FeCN$_{3}$H$_{6}$S$_{2}$ (C2/c, monoclinic) by HSE06+D3 -> maximum local magnetic moment 3.63 μB, net magnetization 0.00 T, magnetic energy difference ΔE = E$_{other}$ − E$_{FM}$ (lowest-energy other order) -394 meV per magnetic atom
LiFe$_{3}$Ni$_{3}$SiP$_{3}$ (Amm2, orthorhombic) by DFT (r2SCAN) -> maximum local magnetic moment 2.44 μB, net magnetization 0.00 T, magnitude of the spin polarisation P at the Fermi energy 0.00 %, magnetic energy difference ΔE = E$_{other}$ − E$_{FM}$ (lowest-energy other order) -61 meV per magnetic atom
Mg$_{3}$Fe$_{9}$O$_{15}$N (R3m, rhombohedral) by hybrid DFT (HSE06) -> maximum local magnetic moment 4.03 μB, net magnetization 0.98 T, magnetic energy difference ΔE = E$_{other}$ − E$_{FM}$ (lowest-energy other order) -174 meV per magnetic atom
Mn$_{2}$VS$_{4}$ (C2/m, monoclinic) by r2SCAN+rVV10 (remark: the magnetic order is undecided) -> maximum local magnetic moment 4.12 μB, net magnetization 0.31 T, magnitude of the spin polarisation P at the Fermi energy 2 %, magnetic energy difference ΔE = E$_{other}$ − E$_{FM}$ (lowest-energy other order) -38 meV per magnetic atom
CaCuMgVSe$_{4}$ (P$\bar{1}$, triclinic) by DFT (r2SCAN) (remark: the magnetic order is undecided) -> maximum local magnetic moment 2.07 μB, net magnetization 0.05 T, magnitude of the spin polarisation P at the Fermi energy 20 %, magnetic energy difference ΔE = E$_{other}$ − E$_{FM}$ (lowest-energy other order) -15 meV per magnetic atom
KMnO2 (Cmcm) by r2SCAN+U -> maximum local magnetic moment 3.19 μB, net magnetization 0.00 T, magnetic energy difference ΔE = E$_{other}$ − E$_{FM}$ (lowest-energy other order) -53 meV per magnetic atom
CsPdF$_{4}$ (C2/c, monoclinic) by DFT (r2SCAN) -> maximum local magnetic moment 0.45 μB, net magnetization 0.00 T, magnetic energy difference ΔE = E$_{other}$ − E$_{FM}$ (lowest-energy other order) -36 meV per magnetic atom
Mn2Co4SiAs (P4/mmm) by DFT (r2SCAN) -> maximum local magnetic moment 3.35 μB, net magnetization 1.42 T, magnitude of the spin polarisation P at the Fermi energy 100 %, magnetic energy difference ΔE = E$_{other}$ − E$_{FM}$ (lowest-energy other order) 207 meV per magnetic atom
LaFeGa$_{6}$ (P4/mmm, tetragonal) by DFT (r2SCAN) -> maximum local magnetic moment 2.30 μB, net magnetization 0.00 T, magnitude of the spin polarisation P at the Fermi energy 0.00 %, magnetic energy difference ΔE = E$_{other}$ − E$_{FM}$ (lowest-energy other order) -31 meV per magnetic atom
FeNb$_{15}$O$_{11}$ (P4/mmm, tetragonal) by DFT (r2SCAN) -> maximum local magnetic moment 2.18 μB, net magnetization 0.00 T, magnitude of the spin polarisation P at the Fermi energy 0.00 %, magnetic energy difference ΔE = E$_{other}$ − E$_{FM}$ (lowest-energy other order) -28.6 meV per magnetic atom
Li$_{2}$VN$_{2}$ (P4$_{2}$/nmc, tetragonal) by DFT (r2SCAN) (remark: the magnetic order is undecided) -> maximum local magnetic moment 0.81 μB, net magnetization 0.00 T, magnitude of the spin polarisation P at the Fermi energy 0.00 %, magnetic energy difference ΔE = E$_{other}$ − E$_{FM}$ (lowest-energy other order) -1 meV per magnetic atom
CaNiMoO$_{4}$(O$_{2}$) (P$\bar{1}$, triclinic) by r2SCAN+U -> maximum local magnetic moment 1.65 μB, net magnetization 0.00 T, magnetic energy difference ΔE = E$_{other}$ − E$_{FM}$ (lowest-energy other order) -25 meV per magnetic atom
Li$_{7}$CdMn$_{6}$S$_{7}$Br$_{7}$ (R3, rhombohedral) by r2SCAN+U+rVV10 -> maximum local magnetic moment 4.30 μB, net magnetization 0.00 T, magnetic energy difference ΔE = E$_{other}$ − E$_{FM}$ (lowest-energy other order) -60 meV per magnetic atom
Co$_{5}$Pd$_{3}$ (P4/nmm, tetragonal) by DFT (r2SCAN) (remark: the magnetic order is undecided) -> maximum local magnetic moment 2.28 μB, net magnetization 1.24 T, magnitude of the spin polarisation P at the Fermi energy 70 %, magnetic energy difference ΔE = E$_{other}$ − E$_{FM}$ (lowest-energy other order) 3 meV per magnetic atom
Mn3WO6 (Ia-3) by r2SCAN+U (remark: the magnetic order is undecided) -> maximum local magnetic moment 4.12 μB, net magnetization 0.49 T, magnetic energy difference ΔE = E$_{other}$ − E$_{FM}$ (lowest-energy other order) -7 meV per magnetic atom; vs observed: Mn3WO6 (Ni3TeO6-type, R3): ordered moment 4.4 μB (for Mn, 5 K, neutron powder diffraction)
LiMnSe$_{2}$ (Pbcn, orthorhombic) by DFT (r2SCAN) -> maximum local magnetic moment 3.97 μB, net magnetization 0.63 T, magnitude of the spin polarisation P at the Fermi energy 100 %, magnetic energy difference ΔE = E$_{other}$ − E$_{FM}$ (lowest-energy other order) 64 meV per magnetic atom
Sr$_{2}$HfZn (P4/mmm, tetragonal) by DFT (r2SCAN) -> maximum local magnetic moment 0.36 μB, net magnetization 0.00 T, magnitude of the spin polarisation P at the Fermi energy 0.00 %, magnetic energy difference ΔE = E$_{other}$ − E$_{FM}$ (lowest-energy other order) -84 meV per magnetic atom
LiCoRh$_{2}$F$_{12}$ (R$\bar{3}$, rhombohedral) by r2SCAN+U+rVV10 (remark: the magnetic order is undecided) -> maximum local magnetic moment 2.80 μB, net magnetization 0.38 T, magnitude of the spin polarisation P at the Fermi energy 100 %, magnetic energy difference ΔE = E$_{other}$ − E$_{FM}$ (lowest-energy other order) 1 meV per magnetic atom
Co$_{3}$FeF$_{12}$ (P$\bar{1}$, triclinic) by r2SCAN+U -> maximum local magnetic moment 4.08 μB, net magnetization 0.02 T, magnetic energy difference ΔE = E$_{other}$ − E$_{FM}$ (lowest-energy other order) -112 meV per magnetic atom
LiV2Mo4N8 (Pbam) by DFT (r2SCAN) -> maximum local magnetic moment 1.08 μB, net magnetization 0.00 T, magnitude of the spin polarisation P at the Fermi energy 0.00 %, magnetic energy difference ΔE = E$_{other}$ − E$_{FM}$ (lowest-energy other order) -38 meV per magnetic atom
PtVSbS$_{6}$ (P2/m, monoclinic) by r2SCAN+rVV10 -> maximum local magnetic moment 1.53 μB, net magnetization 0.00 T, magnetic energy difference ΔE = E$_{other}$ − E$_{FM}$ (lowest-energy other order) -76 meV per magnetic atom
FrFe2Cl7 (Pnma) by r2SCAN+U -> maximum local magnetic moment 3.97 μB, net magnetization 0.00 T, magnetic energy difference ΔE = E$_{other}$ − E$_{FM}$ (lowest-energy other order) -20 meV per magnetic atom
CrRh3O6 (P21/c) by hybrid DFT (HSE06) -> maximum local magnetic moment 2.42 μB, net magnetization 0.00 T, magnetic energy difference ΔE = E$_{other}$ − E$_{FM}$ (lowest-energy other order) -11 meV per magnetic atom
Sc$_{5}$Co$_{4}$Pd$_{6}$Al$_{4}$Sb (I$\bar{4}$, tetragonal) by DFT (r2SCAN) -> maximum local magnetic moment 1.59 μB, net magnetization 0.00 T, magnitude of the spin polarisation P at the Fermi energy 0.00 %, magnetic energy difference ΔE = E$_{other}$ − E$_{FM}$ (lowest-energy other order) -14 meV per magnetic atom
Nb$_{3}$Cr$_{2}$In (P$\bar{1}$, triclinic) by DFT (r2SCAN) -> maximum local magnetic moment 2.78 μB
SrCoSc2S6 (C2/m) by DFT (r2SCAN) -> maximum local magnetic moment 0.70 μB, net magnetization 0.00 T, magnitude of the spin polarisation P at the Fermi energy 0.00 %, magnetic energy difference ΔE = E$_{other}$ − E$_{FM}$ (lowest-energy other order) -5 meV per magnetic atom
CrTiO$_{3}$ (R3c, rhombohedral) by r2SCAN+U -> maximum local magnetic moment 2.37 μB, net magnetization 0.46 T, magnetic energy difference ΔE = E$_{other}$ − E$_{FM}$ (lowest-energy other order) -36 meV per magnetic atom
AgCu$_{2}$AsO$_{4}$ (P$\bar{1}$, triclinic) by r2SCAN+rVV10 (remark: the magnetic order is undecided) -> maximum local magnetic moment 0.63 μB, net magnetization 0.00 T, magnitude of the spin polarisation P at the Fermi energy 0.00 %, magnetic energy difference ΔE = E$_{other}$ − E$_{FM}$ (lowest-energy other order) -2 meV per magnetic atom
TiIr$_{2}$O$_{7}$ (C2/m, monoclinic) by r2SCAN+rVV10 -> maximum local magnetic moment 0.73 μB, net magnetization 0.00 T, magnitude of the spin polarisation P at the Fermi energy 0.00 %, magnetic energy difference ΔE = E$_{other}$ − E$_{FM}$ (lowest-energy other order) -38 meV per magnetic atom
TlNiInI$_{6}$ (P$\bar{1}$, triclinic) by r2SCAN+U (remark: the magnetic order is undecided) -> maximum local magnetic moment 1.53 μB, net magnetization 0.06 T, magnetic energy difference ΔE = E$_{other}$ − E$_{FM}$ (lowest-energy other order) 0.0 meV per magnetic atom
Co$_{4}$Ni$_{8}$Zn$_{3}$Ga (Pm$\bar{3}$m, cubic) by DFT (r2SCAN) -> maximum local magnetic moment 2.04 μB, net magnetization 0.69 T, magnitude of the spin polarisation P at the Fermi energy 21 %, magnetic energy difference ΔE = E$_{other}$ − E$_{FM}$ (lowest-energy other order) 8 meV per magnetic atom
Bi$_{2}$CuGaO$_{6}$ (R3, rhombohedral) by hybrid DFT (HSE06) -> maximum local magnetic moment 1.08 μB, net magnetization 0.00 T, magnetic energy difference ΔE = E$_{other}$ − E$_{FM}$ (lowest-energy other order) -11.9 meV per magnetic atom